DFT results

1. RuGe (space group Pm-3m), element: Ge: PBEsol, harmonic lowest Γ-point optical phonon frequency (PBEsol, negative if imaginary) 169 cm⁻¹, highest Γ-point phonon frequency without LO-TO splitting (PBEsol) 169 cm⁻¹, minimum phonon wavenumber over wave vectors that double the unit cell (DFT-PBEsol, negative when imaginary) 114 cm⁻¹, PBEsol frequency of the most unstable phonon mode (negative, or 0 if no mode is unstable) 0 cm⁻¹, maximum lattice vibrational frequency at the PBEsol level 286 cm⁻¹, centroid of the PBEsol phonon density of states 179 cm⁻¹
2. LiVWO6 (space group R3): PBEsol, harmonic lowest Γ-point optical phonon frequency (PBEsol, negative if imaginary) 122 cm⁻¹, highest Γ-point phonon frequency without LO-TO splitting (PBEsol) 961 cm⁻¹, minimum phonon wavenumber over wave vectors that double the unit cell (DFT-PBEsol, negative when imaginary) 84 cm⁻¹, PBEsol frequency of the most unstable phonon mode (negative, or 0 if no mode is unstable) 0 cm⁻¹, maximum lattice vibrational frequency at the PBEsol level 963 cm⁻¹, centroid of the PBEsol phonon density of states 397 cm⁻¹
3. Pd₅AlP (space group P4/mmm, #123): PBEsol, harmonic lowest Γ-point optical phonon frequency (PBEsol, negative if imaginary) 89 cm⁻¹, highest Γ-point phonon frequency without LO-TO splitting (PBEsol) 354 cm⁻¹, minimum phonon wavenumber over wave vectors that double the unit cell (DFT-PBEsol, negative when imaginary) 25 cm⁻¹, PBEsol frequency of the most unstable phonon mode (negative, or 0 if no mode is unstable) 0 cm⁻¹, maximum lattice vibrational frequency at the PBEsol level 358 cm⁻¹, centroid of the PBEsol phonon density of states 183 cm⁻¹
4. K3BC2N2 (space group Imm2): PBEsol, harmonic lowest Γ-point optical phonon frequency (PBEsol, negative if imaginary) 62 cm⁻¹, highest Γ-point phonon frequency without LO-TO splitting (PBEsol) 1879 cm⁻¹, minimum phonon wavenumber over wave vectors that double the unit cell (DFT-PBEsol, negative when imaginary) -5 cm⁻¹, PBEsol frequency of the most unstable phonon mode (negative, or 0 if no mode is unstable) -18 cm⁻¹, maximum lattice vibrational frequency at the PBEsol level 1923 cm⁻¹
5. SmBN2 (space group R-3m): PBEsol, harmonic lowest Γ-point optical phonon frequency (PBEsol, negative if imaginary) 211 cm⁻¹, highest Γ-point phonon frequency without LO-TO splitting (PBEsol) 1692 cm⁻¹, minimum phonon wavenumber over wave vectors that double the unit cell (DFT-PBEsol, negative when imaginary) 31 cm⁻¹, PBEsol frequency of the most unstable phonon mode (negative, or 0 if no mode is unstable) 0 cm⁻¹, maximum lattice vibrational frequency at the PBEsol level 1849 cm⁻¹, centroid of the PBEsol phonon density of states 482 cm⁻¹
6. ilmenite-type potassium metaantimonate: PBEsol, harmonic lowest Γ-point optical phonon frequency (PBEsol, negative if imaginary) 130 cm⁻¹, highest Γ-point phonon frequency without LO-TO splitting (PBEsol) 629 cm⁻¹, minimum phonon wavenumber over wave vectors that double the unit cell (DFT-PBEsol, negative when imaginary) 44 cm⁻¹, PBEsol frequency of the most unstable phonon mode (negative, or 0 if no mode is unstable) 0 cm⁻¹, maximum lattice vibrational frequency at the PBEsol level 644 cm⁻¹, centroid of the PBEsol phonon density of states 333 cm⁻¹
7. TaNbSn (space group Cmcm, #63), element: Sn: PBEsol, harmonic lowest Γ-point optical phonon frequency (PBEsol, negative if imaginary) 90 cm⁻¹, highest Γ-point phonon frequency without LO-TO splitting (PBEsol) 225 cm⁻¹, minimum phonon wavenumber over wave vectors that double the unit cell (DFT-PBEsol, negative when imaginary) 49 cm⁻¹, PBEsol frequency of the most unstable phonon mode (negative, or 0 if no mode is unstable) 0 cm⁻¹, maximum lattice vibrational frequency at the PBEsol level 225 cm⁻¹, centroid of the PBEsol phonon density of states 149 cm⁻¹
8. YRhB₄ (space group Cmmm, #65): PBEsol, harmonic lowest Γ-point optical phonon frequency (PBEsol, negative if imaginary) 152 cm⁻¹, highest Γ-point phonon frequency without LO-TO splitting (PBEsol) 895 cm⁻¹, minimum phonon wavenumber over wave vectors that double the unit cell (DFT-PBEsol, negative when imaginary) 105 cm⁻¹, PBEsol frequency of the most unstable phonon mode (negative, or 0 if no mode is unstable) 0 cm⁻¹, maximum lattice vibrational frequency at the PBEsol level 905 cm⁻¹, centroid of the PBEsol phonon density of states 454 cm⁻¹
9. cubic dirubidium hexafluoromanganate: PBEsol, harmonic lowest Γ-point optical phonon frequency (PBEsol, negative if imaginary) 61 cm⁻¹, highest Γ-point phonon frequency without LO-TO splitting (PBEsol) 610 cm⁻¹, minimum phonon wavenumber over wave vectors that double the unit cell (DFT-PBEsol, negative when imaginary) 37 cm⁻¹, PBEsol frequency of the most unstable phonon mode (negative, or 0 if no mode is unstable) 0 cm⁻¹, maximum lattice vibrational frequency at the PBEsol level 660 cm⁻¹, centroid of the PBEsol phonon density of states 250 cm⁻¹ [measured: highest zone-centre phonon = 630 cm⁻¹ (powder, infrared absorption in Nujol mull)]
10. YB2C2 (space group P4/mbm): PBEsol, harmonic lowest Γ-point optical phonon frequency (PBEsol, negative if imaginary) 158 cm⁻¹, highest Γ-point phonon frequency without LO-TO splitting (PBEsol) 1348 cm⁻¹, minimum phonon wavenumber over wave vectors that double the unit cell (DFT-PBEsol, negative when imaginary) 124 cm⁻¹, PBEsol frequency of the most unstable phonon mode (negative, or 0 if no mode is unstable) 0 cm⁻¹, maximum lattice vibrational frequency at the PBEsol level 1351 cm⁻¹, centroid of the PBEsol phonon density of states 593 cm⁻¹
11. Lu₃YMg₂B₄ (space group P3̄m1, #164), element: Y: PBEsol, harmonic lowest Γ-point optical phonon frequency (PBEsol, negative if imaginary) 21 cm⁻¹, highest Γ-point phonon frequency without LO-TO splitting (PBEsol) 745 cm⁻¹, minimum phonon wavenumber over wave vectors that double the unit cell (DFT-PBEsol, negative when imaginary) 9 cm⁻¹, PBEsol frequency of the most unstable phonon mode (negative, or 0 if no mode is unstable) 0 cm⁻¹, maximum lattice vibrational frequency at the PBEsol level 745 cm⁻¹, centroid of the PBEsol phonon density of states 299 cm⁻¹
12. CaThTcH₆ (space group F4̄3m, #216): PBEsol, harmonic lowest Γ-point optical phonon frequency (PBEsol, negative if imaginary) 142 cm⁻¹, highest Γ-point phonon frequency without LO-TO splitting (PBEsol) 1611 cm⁻¹, minimum phonon wavenumber over wave vectors that double the unit cell (DFT-PBEsol, negative when imaginary) 5 cm⁻¹, PBEsol frequency of the most unstable phonon mode (negative, or 0 if no mode is unstable) 0 cm⁻¹, maximum lattice vibrational frequency at the PBEsol level 1611 cm⁻¹, centroid of the PBEsol phonon density of states 692 cm⁻¹
13. double perovskite Ba₂ScSbO₆, element: Sb: PBEsol, harmonic lowest Γ-point optical phonon frequency (PBEsol, negative if imaginary) 102 cm⁻¹, highest Γ-point phonon frequency without LO-TO splitting (PBEsol) 740 cm⁻¹, minimum phonon wavenumber over wave vectors that double the unit cell (DFT-PBEsol, negative when imaginary) 91 cm⁻¹, PBEsol frequency of the most unstable phonon mode (negative, or 0 if no mode is unstable) 0 cm⁻¹, maximum lattice vibrational frequency at the PBEsol level 740 cm⁻¹, centroid of the PBEsol phonon density of states 302 cm⁻¹
14. TiTcRuSb (space group P4/nmm, #129), element: Sb: PBEsol, harmonic lowest Γ-point optical phonon frequency (PBEsol, negative if imaginary) 123 cm⁻¹, highest Γ-point phonon frequency without LO-TO splitting (PBEsol) 300 cm⁻¹, minimum phonon wavenumber over wave vectors that double the unit cell (DFT-PBEsol, negative when imaginary) 84 cm⁻¹, PBEsol frequency of the most unstable phonon mode (negative, or 0 if no mode is unstable) 0 cm⁻¹, maximum lattice vibrational frequency at the PBEsol level 327 cm⁻¹, centroid of the PBEsol phonon density of states 192 cm⁻¹
15. TlPaO₄ (space group P4/nbm, #125): PBEsol, harmonic lowest Γ-point optical phonon frequency (PBEsol, negative if imaginary) 49 cm⁻¹, highest Γ-point phonon frequency without LO-TO splitting (PBEsol) 613 cm⁻¹, minimum phonon wavenumber over wave vectors that double the unit cell (DFT-PBEsol, negative when imaginary) -20 cm⁻¹, PBEsol frequency of the most unstable phonon mode (negative, or 0 if no mode is unstable) -20 cm⁻¹, maximum lattice vibrational frequency at the PBEsol level 613 cm⁻¹
16. O3-NaScO₂: PBEsol, harmonic lowest Γ-point optical phonon frequency (PBEsol, negative if imaginary) 165 cm⁻¹, highest Γ-point phonon frequency without LO-TO splitting (PBEsol) 528 cm⁻¹, minimum phonon wavenumber over wave vectors that double the unit cell (DFT-PBEsol, negative when imaginary) 85 cm⁻¹, PBEsol frequency of the most unstable phonon mode (negative, or 0 if no mode is unstable) 0 cm⁻¹, maximum lattice vibrational frequency at the PBEsol level 641 cm⁻¹, centroid of the PBEsol phonon density of states 324 cm⁻¹
17. potassium graphitide (KC₈) (space group P6/mmm, #191): PBEsol, harmonic lowest Γ-point optical phonon frequency (PBEsol, negative if imaginary) 79 cm⁻¹, highest Γ-point phonon frequency without LO-TO splitting (PBEsol) 1346 cm⁻¹, minimum phonon wavenumber over wave vectors that double the unit cell (DFT-PBEsol, negative when imaginary) 42 cm⁻¹, PBEsol frequency of the most unstable phonon mode (negative, or 0 if no mode is unstable) 0 cm⁻¹, maximum lattice vibrational frequency at the PBEsol level 1491 cm⁻¹, centroid of the PBEsol phonon density of states 785 cm⁻¹ [measured: KC8 (stage-1 graphite intercalation compound, Fddd): highest zone-centre phonon = 1510 cm⁻¹ (300 K, Raman spectroscopy)]
18. KAlSi₂O₆ (space group P2₁, #4): PBEsol, harmonic lowest Γ-point optical phonon frequency (PBEsol, negative if imaginary) 66 cm⁻¹, highest Γ-point phonon frequency without LO-TO splitting (PBEsol) 1120 cm⁻¹, minimum phonon wavenumber over wave vectors that double the unit cell (DFT-PBEsol, negative when imaginary) 10 cm⁻¹, PBEsol frequency of the most unstable phonon mode (negative, or 0 if no mode is unstable) 0 cm⁻¹, maximum lattice vibrational frequency at the PBEsol level 1160 cm⁻¹, centroid of the PBEsol phonon density of states 474 cm⁻¹
19. TaN (space group I41md): PBEsol, harmonic lowest Γ-point optical phonon frequency (PBEsol, negative if imaginary) 168 cm⁻¹, highest Γ-point phonon frequency without LO-TO splitting (PBEsol) 599 cm⁻¹, minimum phonon wavenumber over wave vectors that double the unit cell (DFT-PBEsol, negative when imaginary) 114 cm⁻¹, PBEsol frequency of the most unstable phonon mode (negative, or 0 if no mode is unstable) 0 cm⁻¹, maximum lattice vibrational frequency at the PBEsol level 616 cm⁻¹, centroid of the PBEsol phonon density of states 378 cm⁻¹
20. Li₂CuSi₂ (space group I4₁/amd, #141): PBEsol, harmonic lowest Γ-point optical phonon frequency (PBEsol, negative if imaginary) 131 cm⁻¹, highest Γ-point phonon frequency without LO-TO splitting (PBEsol) 487 cm⁻¹, minimum phonon wavenumber over wave vectors that double the unit cell (DFT-PBEsol, negative when imaginary) 81 cm⁻¹, PBEsol frequency of the most unstable phonon mode (negative, or 0 if no mode is unstable) 0 cm⁻¹, maximum lattice vibrational frequency at the PBEsol level 490 cm⁻¹, centroid of the PBEsol phonon density of states 289 cm⁻¹
21. LiMgPdAl (space group F4̄3m, #216): PBEsol, harmonic lowest Γ-point optical phonon frequency (PBEsol, negative if imaginary) 176 cm⁻¹, highest Γ-point phonon frequency without LO-TO splitting (PBEsol) 403 cm⁻¹, minimum phonon wavenumber over wave vectors that double the unit cell (DFT-PBEsol, negative when imaginary) 88 cm⁻¹, PBEsol frequency of the most unstable phonon mode (negative, or 0 if no mode is unstable) 0 cm⁻¹, maximum lattice vibrational frequency at the PBEsol level 419 cm⁻¹, centroid of the PBEsol phonon density of states 234 cm⁻¹
22. BaIn₂Ga₂ (space group I4/mmm, #139): PBEsol, harmonic lowest Γ-point optical phonon frequency (PBEsol, negative if imaginary) 49 cm⁻¹, highest Γ-point phonon frequency without LO-TO splitting (PBEsol) 214 cm⁻¹, minimum phonon wavenumber over wave vectors that double the unit cell (DFT-PBEsol, negative when imaginary) 49 cm⁻¹, PBEsol frequency of the most unstable phonon mode (negative, or 0 if no mode is unstable) 0 cm⁻¹, maximum lattice vibrational frequency at the PBEsol level 214 cm⁻¹, centroid of the PBEsol phonon density of states 106 cm⁻¹
23. Ca₂NiFeO₆ (space group R3̄, #148): PBEsol, harmonic lowest Γ-point optical phonon frequency (PBEsol, negative if imaginary) 49 cm⁻¹, highest Γ-point phonon frequency without LO-TO splitting (PBEsol) 660 cm⁻¹, minimum phonon wavenumber over wave vectors that double the unit cell (DFT-PBEsol, negative when imaginary) 68 cm⁻¹, PBEsol frequency of the most unstable phonon mode (negative, or 0 if no mode is unstable) 0 cm⁻¹, maximum lattice vibrational frequency at the PBEsol level 660 cm⁻¹, centroid of the PBEsol phonon density of states 313 cm⁻¹
24. sodium aluminum tetrafluoride (NaAlF₄) (space group Cmcm, #63): PBEsol, harmonic lowest Γ-point optical phonon frequency (PBEsol, negative if imaginary) 33 cm⁻¹, highest Γ-point phonon frequency without LO-TO splitting (PBEsol) 670 cm⁻¹, minimum phonon wavenumber over wave vectors that double the unit cell (DFT-PBEsol, negative when imaginary) -25 cm⁻¹, PBEsol frequency of the most unstable phonon mode (negative, or 0 if no mode is unstable) -25 cm⁻¹, maximum lattice vibrational frequency at the PBEsol level 731 cm⁻¹